Calculated properties

B2 FeCo (space group Pm-3m); PBEsol; net spin moment 2.24 μ_B/atom; vs experimental value: saturation moment per atom 2.5 μB (0 K)
Fe3NiBi8O16 (space group C2); PBE+U; net spin moment 0.07 μ_B/atom
VSe2 (vanadium(IV) selenide) (space group R3m), using the NbSe2 cell parameters; LDA; net spin moment 0.24 μ_B/atom
MoV3O8 (space group C2/m); HSE06; net spin moment 0.42 μ_B/atom
KLiCoF4 (space group P63); r²SCAN; net spin moment 0.43 μ_B/atom
Ba2FeTaO6 (space group P4/mmm); LDA+U (remark: not the ground state); net spin moment 0.50 μ_B/atom
DyAl (space group Pm-3m); PBEsol+U; net spin moment 2.31 μ_B/atom
Pt2Co3AgAl6 (space group P-3m1); PBE; net spin moment 0.11 μ_B/atom
CsCl-type MnZn, -0.8% equibiaxial strain in (001); PW91; net spin moment 0.00 μ_B/atom
MoGeO4 (space group Cmmm); PBEsol; net spin moment 0.00 μ_B/atom
Na2LiNi3O6 (space group P-1), -3% equibiaxial strain in (010); r²SCAN; net spin moment 0.25 μ_B/atom
K2MoCl6 (potassium hexachloromolybdate(IV)) (space group Fm-3m); revPBE; net spin moment 0.22 μ_B/atom
CuNi2O4 (space group Fd-3m); RPBE; net spin moment 0.14 μ_B/atom
Mn2OSe (space group R-3m); PBEsol; net spin moment 0.00 μ_B/atom
Na2CoMnF7 (space group Imma); PBE+U; net spin moment 0.64 μ_B/atom
Mn3Ni3AsP2 (space group P-62m); r²SCAN (remark: not the ground state); net spin moment 1.18 μ_B/atom
Mn6Ga2CN (space group P4/mmm), uniaxially strained by -2.25% along [001], zero transverse strain; PBE; net spin moment 0.69 μ_B/atom
TiPd6Ge3Si3 (space group P-6m2); PBEsol; net spin moment 0.06 μ_B/atom
EuTiCo11 (space group Imm2); PBE+U; net spin moment 0.66 μ_B/atom
MnFe6Co (space group P4/mmm), ordered P4/mmm structure with 100% unlike-atom pairs; revPBE; net spin moment 2.10 μ_B/atom
Fe2Pt3 (space group R-3m), -0.5% equibiaxial strain in (0001); optB88-vdW; net spin moment 1.17 μ_B/atom
CuBrCl (space group Imm2); rev-vdW-DF2; net spin moment 0.19 μ_B/atom
FeCrSi2 (space group P21), -1.5% strain applied along the [100] axis; PBE; net spin moment 0.30 μ_B/atom
Ti2CrN3 (space group Immm); PBEsol; net spin moment 0.30 μ_B/atom
Fe2Co2Ni (space group C2/m), at 10 GPa; r²SCAN; net spin moment 1.95 μ_B/atom
CdNiFe4O8 (space group R3m); PBE+U; net spin moment 0.86 μ_B/atom
CsMnCl3 (caesium manganese chloride) (space group R-3m); PBE (remark: not the ground state); net spin moment 1.00 μ_B/atom
RuIr2Co2 (space group I4/mmm); PBEsol; net spin moment 0.63 μ_B/atom
Y2MnCoO6 (space group P-6m2), +2% biaxial strain in the (11-20) plane, other dimensions held; PBEsol (remark: not the ground state); net spin moment 0.57 μ_B/atom
NaNiAlF6 (space group P321); r²SCAN; net spin moment 0.22 μ_B/atom
Co3Sn2S2 (space group R-3m), +1% biaxial strain in the (0001) plane, other dimensions held; PBE+rVV10L+U; net spin moment 0.43 μ_B/atom; vs experimental value: unstrained Co3Sn2S2 (shandite, R-3m): saturation moment per atom 0.1329 μB (magnetometry)
MnFe2Ge (space group Fm-3m); LAK (remark: not the ground state); net spin moment 1.81 μ_B/atom; vs experimental value: MnFe2Ge (alloy, P63/mmc): saturation moment per atom 1.375 μB (saturation magnetization)